Simulation summary

Q: What does RS-DDH give for KLaGeF₆ (#143)?
A: The calculated smallest direct gap is 8.731 eV.

Task: estimate the evGW@r2SCAN result for In3AlSbAs3 (Pmm2).
Answer: calculated band gap 0.7 eV

Task: estimate the r2SCAN result for MgSn₂Te₃ (#164).
Answer: density 5.846 g/cm³, mean distance to the nearest neighbour 3.090 Å, lattice constant a 4.421 Å, lattice constant c 10.81 Å and mean distance from the Mg site to its 6 nearest neighbours 3.022 Å

Q: What does r2SCAN give for pyrite-type SiO₂ (#205)?
A: The calculated band gap is 5.4 eV.
Measurements on SiO2 (phase not stated) find a band gap of 9.1 eV (298 K).

Q: What does HSE06 give for MgCu₂SiSe₃Te (#8)?
A: The calculated smallest direct gap is 1.809 eV.

Task: estimate the GW (G₀W₀@PBEsol) result for AgBSiO4 (I-4).
Answer: calculated smallest direct gap 5.536 eV

Task: estimate the PET-OMAD-S (machine-learned potential) result for Cu₂AgZn (#6).
Answer: lowest optical phonon at the zone centre (negative if imaginary) 87.85 cm⁻¹

Q: What does r2SCAN give for MgScCu₂ (#225)?
A: The density of states within about 0.2 eV of the Fermi level is 0.617 states/eV per atom and the mean Fermi velocity is 5.456 10⁵ m/s.

Q: What does MACE-MPA-0 (machine-learned potential) give for Sr2AuAs (Fm-3m)?
A: The formation energy is -1.0 eV per atom.

Q: What does SevenNet-0 (machine-learned potential) give for BaSr₃O₄ (#221)?
A: The volume is 19 Å³ per atom.

Q: What does PBEsol+DMFT give for YTiN₂ (#12)?
A: The largest lasting moment of a d shell in the paramagnet is 0.089 μB, the largest instantaneous moment of a d shell is 1.369 μB and the mass enhancement of the quasiparticles is 1.135.

Q: What does PET-MAD-S 1.6+D3(BJ) (machine-learned potential) give for Fr₂CsK₃I₆ (#12)?
A: The volume is 51 Å³ per atom.

Q: What does DD-r2SCANH give for Ba₂CaWO₆ (#12) (-2% uniaxial strain along [001])?
A: The calculated smallest direct gap is 5.295 eV.
As measured, unstrained Ba2CaWO6 (I4/m) has an optical gap of 3.6 eV (at room temperature, from the onset of optical absorption).

Q: What does HSE06 give for Ca₂HfZrP₄ (#10)?
A: The calculated band gap is 0.0 eV.

Task: estimate the BLYP result for Ge₃Si (#51).
Answer: volume 24 Å³ per atom

Task: estimate the HSE06 result for antiperovskite La₃AlN (#221).
Answer: density of states within about 0.4 eV of the Fermi level 0.373 states/eV per atom

Task: estimate the r2SCAN result for Mo₂RuRh₃Si₂ (#107) (-0.8% uniaxial strain along [110]).
Answer: lattice constant a 3.932 Å, lattice constant c 13.89 Å, density 10.17 g/cm³, mean distance to the nearest neighbour 2.528 Å, shortest distance from Ru to its first shell of neighbours 2.445 Å and longest distance from Ru to its first shell of neighbours 2.445 Å

Task: estimate the LAK result for Be2GeSiAs4 (I-4) (remark: doubtful: it includes the strain energy of another functional's geometry).
Answer: formation energy -0.2 eV per atom

Q: What does r2SCAN give for CaLaPdZn₂ (#44) (-1.2% biaxial strain in the (100) plane)?
A: The density of states within about 0.2 eV of the Fermi level is 0.641 states/eV per atom, the energy relative to the unstrained cell is 2.162 meV/atom and the mean in-plane stress, positive in tension is -1.340 GPa.

Task: estimate the PBEsol result for K₆OTe₂ (#225).
Answer: formation energy -1.0 eV per atom

Q: What does MS2 give for Ta₃W₂Ru (#156)?
A: The density of states within about 0.2 eV of the Fermi level is 0.493 states/eV per atom.

Task: estimate the LDA result for Nb₂W₅ (#166) (-0.5% biaxial strain in the (0001) plane).
Answer: density of states within about 0.2 eV of the Fermi level 0.413 states/eV per atom

Task: estimate the r2SCAN result for α-Ga₂O₃ (+3% biaxial strain in the (10-10) plane, other dimensions held).
Answer: mean distance to the nearest neighbour 1.958 Å, shortest distance from Ga to its first shell of neighbours 1.953 Å and longest distance from Ga to its first shell of neighbours 2.144 Å

Q: What does HSE06 give for Al₂CO (#166) (+2% biaxial strain in the (11-20) plane)?
A: The lattice constant c is 29.80 Å, the density is 3.351 g/cm³, the mean distance to the nearest neighbour is 1.968 Å, the shortest distance from C to its first shell of neighbours is 1.938 Å, the longest distance from C to its first shell of neighbours is 2.265 Å and the strain normal to the (11-20) plane is -0.999 %.
When unstrained Al2CO (wurtzite type, P63mc) is measured, the density is 3.09 g/cm³ (X-ray density, x-ray diffraction).

Task: estimate the PBEsol result for Ti2NAs (R3m).
Answer: density of states within about 0.2 eV of the Fermi level 0.230 states/eV per atom, mean Fermi velocity 3.652 10⁵ m/s, shear modulus (Hill average) 125.6 GPa, Young's modulus (Hill average) 310.0 GPa, elastic constant C11 326.6 GPa and elastic constant C12 103.6 GPa

Task: estimate the r2SCAN result for ZrNb₂N (#129).
Answer: density of states within about 0.2 eV of the Fermi level 0.679 states/eV per atom

Q: What does r2SCAN+D3(BJ) give for MgHg₂Cl₆ (#12)?
A: The formation energy is -1.3 eV per atom.

Task: estimate the PBEsol result for ZnAlAsO (#29) (remark: without LO-TO splitting).
Answer: highest zone-center phonon 619 cm⁻¹

Task: estimate the r2SCAN result for NiVF₆ (#148) (remark: not the ground state).
Answer: magnetic moment 0.4 μB per atom

Q: What does r2SCAN give for BiSbOSe₂ (#36)?
A: The volume is 24 Å³ per atom.

Task: estimate the PBEsol+D3(BJ) result for RbAgZnS₂ (#15).
Answer: calculated smallest direct gap 1.206 eV
In the lab, RbAgZnS2 (alloy, I4/mmm) shows a band gap of 2.05 eV (UV-vis diffuse reflectance).

Task: estimate the LDA result for SrLaCo2N2 (P-4m2).
Answer: density of states within about 0.2 eV of the Fermi level 0.512 states/eV per atom